First-principles data

scheelite-type scandium vanadate, point defect Mg$_{Sc}$, at the chemical potential limit most favorable to the defect
functional: r²SCAN with HSE06 band edges
defect formation energy at mid-gap: 1.02 eV

TiAuGa2 in P4/mmm, (111) surface, ending in TiAuGa2 over TiAuGa2
functional: r²SCAN
directionally averaged tensile surface stress: 3.1 N/m

larnite (dicalcium silicate)
functional: r²SCAN
average volume per atom: 12 Å3/atom
measured: volume 12.32 Å³/atom (diffraction)

AlZn$_2$SrGe in Imm2, (0 1 1)-oriented surface, a half layer of Sr termination above Zn
functional: r²SCAN
E$_{vac}$ − E$_F$: 2.4 eV